First-principles data

When PbTiO3 (P4mm) at ambient pressure is measured, the volume is 12.67 Å³/atom (158 K, diffraction). Calculations on cubic PTO in Pm-3m, #221 (at 12 GPa) with DFT (PBEsol) yield a volume per atom of 11 Å^3/atom.